First-principles data

Within HSE06, the tungsten silicide WSi (P4/nmm) (-1% uniaxial strain along [100]) is found to have a calculated Eg of 0.00 eV.

NaScSTe (Cc) was studied in PET-MAD-S 1.6+D3(BJ) (machine-learned potential), where its average volume per atom equals 24.7 Å^3/atom.

the tin bismuth sulfide Sn2Bi2S5 (Cm) was studied in LDA, where its heat of formation equals -0.39 eV atom⁻¹.

Within r2SCAN, calcium titanate (CaTiO3) (R-3) is found to have an average volume per atom of 12.1 Å^3/atom. As measured, CaTiO3 (Pnma) has a volume of 11.17 Å³/atom (diffraction).

Cd2 Mg1 S2 Se1 (I-4m2) (on the lattice of MgZn2S2Se) was studied in HSE06, where its calculated lowest direct bandgap equals 2.896 eV.

Within r2SCAN, beryllium arsenide (Be3As2) (P63/mmc) (remark: without LO-TO splitting) is found to have a top zone-centre optical mode of 649 1/cm.

beryllium telluride (BeTe) (P42/mnm) was studied in HSE06, where its average volume per atom equals 23.5 Å^3/atom.

intermetallic MoCo2 (Cmcm) (at 20 GPa) was studied in r2SCAN+rVV10+SOC, where its average DOS within approximately ±0.2 eV of the Fermi level equals 0.932 states/eV per atom.

Within OFR2, the zirconium tantalum carbide ZrTa3C4 (Pm-3m) is found to have an average volume per atom of 11.5 Å^3/atom.

Within PET-OMAD-S+D3(BJ) (machine-learned potential), As1 Li1 O4 Zn1 (I-4) is found to have a Hill shear modulus of 19.41 GPa, an isotropic Young's modulus in the Voigt–Reuss–Hill (VRH) scheme of 52.49 GPa, a C11 of 74.28 GPa, a C12 of 42.01 GPa, a C13 of 57.84 GPa and a C33 of 77.53 GPa.

Within LDA, In5 N1 P4 (I-4) (remark: doubtful: the result may owe much to the strain of another method's geometry) is found to have a calculated Eg of 0.00 eV.

the titanium platinum silicide TiPtSi (F-43m) was studied in PBEsol on HSE06 bands + SOC, where its mean mobility of electrons over crystal directions at 300 K equals 236.0 cm²/Vs, its electron mobility (strain-plane average, 300 K) equals 236.0 cm²/Vs, its out-of-plane electron mobility at 300 K under in-plane strain equals 236.0 cm²/Vs, its orientation-averaged mobility of holes at 300 K equals 64.51 cm²/Vs, its average μh in the strain plane at 300 K equals 64.51 cm²/Vs and its out-of-plane hole mobility at 300 K (normal to the strain plane) equals 64.51 cm²/Vs.